monoclinic BaMo2TeO9: calculated and measured properties

Volume: calculated: r2SCAN meta-GGA 14.17 Å³/atom; r²SCAN+rVV10 13.83 Å³/atom | lab: 14.07 Å³/atom (293 K, diffraction); 14.02 Å³/atom (293 K, diffraction)